Computed values

We ran DFT-r2SCAN on the (100) facet of tetragonal thorium osmium silicide ThOs2Si2 [I4/mmm] (6.3 Å film) and found that its calculated band-gap energy is 0.00 eV. When a Br_Se center in 2H-Se2W (1 in 16) is calculated with PBE+D3(BJ) (remark: doubtful), the total magnetic moment per cell is 0.173 Bohr magnetons and the largest single-site spin moment (m_max) is 0.037 Bohr magnetons. When Lu2In3N5 [Immm] is calculated with DFT-PBE (remark: doubtful), the heat of formation is -0.56 eV/atom. We ran DFT-PBEsol on As substituting for Sn in SnSi [F-43m] (1 in 16) and found that its substitution energy is 0.64 eV. We ran DFT-PBE on NaCl-type CrTe and found that its a is 5.723 Å. We ran DFT-r2SCAN on the (11-20) facet of trigonal CHfMoN [P3m1] (7.4 Å film) and found that its DOS near E_F (about ±0.2 eV) is 0.509 states/eV per atom. When Sb substituting for Se (site 2 of 4) in WMoSe4 [P-3m1] (1 in 24) is calculated with DFT (LDA), the calculated largest energy gap near the Fermi level is 0.576 eV and the calculated occupied-unoccupied gap is 0.000 eV. As measured, Mo0.5W0.5Se2 (monolayer, P63/mmc) has an optical gap of 1.57 eV (monolayer, 300 K, photoluminescence). When the (100) facet of η2-AlCu (10.9 Å film) is calculated with DFT-r2SCAN, the E_surf is 1.71 J m⁻². We ran DFT-PBEsol on the (11-20) facet of trigonal AuGe2SbTe5 [P3m1] (8.5 Å film) and found that its DOS near E_F (about ±0.2 eV) is 0.360 states/eV per atom. When a neutral Hf_Ti center (site 1 of 2) in orthorhombic ordered Hf0.25Ti0.75Si2 [C222] (24-atom cell, from the pure elements) is calculated with DFT-r2SCAN (remark: doubtful: it includes the strain energy of another functional's geometry), the formation energy is 0.53 eV. When a sheet of BiSbTe3 [R3m] (1 layer) is calculated with HSE06+D3(BJ) (remark: doubtful), the conduction band minimum below the vacuum level is 4.21 eV. We ran DFT-r2SCAN on the (110) facet of tetragonal barium tungsten oxide BaWO4 [I41/amd] (8.5 Å film) and found that its mean NN distance is 1.935 Å, its extent of the slab's atomic coordinates along the surface normal is 7.665 Å and its minimum atomic pair distance r_min is 1.777 Å. We ran r²SCAN+D3(BJ) on monoclinic ordered PtS0.5Se1.5 [Pm] and found that its average interlayer distance d is 5.223 Å. When a neutral V_Hg center (site 1 of 3) in orthorhombic magnesium mercury zinc telluride MgHg3ZnTe5 [Imm2] (30-atom cell, from the pure elements) is calculated with PET-OMat-S+D3(BJ) (machine-learned potential), the formation energy is 1.56 eV. We ran DFT-PBE on a free-standing 2D crystal of Hf6S10SeTe and found that its ΔE_mix vs. isostructural 2D Hf3S5Se and 2D Hf3S5Te is -0.255 meV atom⁻¹. When a free-standing 2D crystal of trigonal ordered InSe0.5S0.5 [P-3m1] (1 layer) is calculated with PBEsol+D3 (remark: doubtful), the VBM depth below vacuum is 6.17 eV.